{"formula": "SrGaSiH", "sg": "P3m1", "case": "(11-20) face, thickness t = 4.2 Å", "xc": "r²SCAN", "EA [eV]": 3.11}
{"formula": "Ga5P2As2Sb", "sg": "Imm2", "case": "(100) face, thickness t = 8.0 Å", "xc": "r²SCAN", "EA [eV]": 4.01}
{"formula": "In5P4As", "sg": "R3m", "case": "(11-20) surface, 4.2 Å film", "xc": "GGA-PBE", "EA [eV]": 3.57}
{"formula": "NaAgCl2", "sg": "P4/mmm", "case": "(110) face, thickness t = 5.5 Å", "xc": "GGA-PBEsol", "EA [eV]": 3.66}
{"formula": "α-GeS", "case": "ultrathin sheet, 3-layer-thick film", "xc": "PBE0@PBE", "EA [eV]": 2.98, "lab value": "GeS (Pnma): electron affinity 4.11 eV (photoemission ionisation energy minus band gap)"}
{"formula": "SnSi5", "sg": "P3m1", "case": "(11-20) surface, 5.9 Å film, hydrogen-capped", "xc": "GGA-PBE", "EA [eV]": 3.36}
{"formula": "Al2GaP2As", "sg": "P3m1", "case": "(11-20) face, thickness t = 5.9 Å", "xc": "GGA-PBE", "EA [eV]": 4.99}
{"formula": "CdMnSe2", "sg": "R3m", "case": "(11-20) face, thickness t = 8.6 Å", "xc": "GGA-PBE", "EA [eV]": 4.36}
{"formula": "CdZn4S5", "sg": "R3m", "case": "(11-20) face, thickness t = 5.8 Å", "xc": "DFT-LDA", "EA [eV]": 3.73}
{"formula": "SnSSe", "sg": "P2/m", "case": "ultrathin sheet, 2-layer-thick film", "xc": "optB88-vdW", "EA [eV]": 5.59}
{"formula": "chalcopyrite AgGaS2", "sg": "I-42d", "case": "(110) surface, 7.9 Å film", "xc": "GGA-PBE", "EA [eV]": 4.05}
{"formula": "alpha-cristobalite SiO2", "case": "(001) face, thickness t = 8.8 Å", "xc": "GGA-PBEsol", "EA [eV]": 4.45, "lab value": "SiO2 (phase not stated): electron affinity 0.9 eV"}
{"formula": "anatase (TiO2)", "case": "(110) face, thickness t = 6.7 Å", "xc": "LAK", "EA [eV]": 4.14, "lab value": "TiO2 (anatase, I41/amd): electron affinity 4.2 eV"}
{"formula": "scheelite-type LuVO4", "sg": "I41/a", "case": "(001) surface, 8.2 Å film", "xc": "GGA-PBEsol", "EA [eV]": 4.88}
{"formula": "β-CuCl", "case": "(10-10) face, thickness t = 6.6 Å", "xc": "BLYP", "EA [eV]": 3.81}
{"formula": "Sc3Al2N5", "sg": "Immm", "case": "(001) surface, 22.8 Å film", "xc": "SCAN", "EA [eV]": 2.27}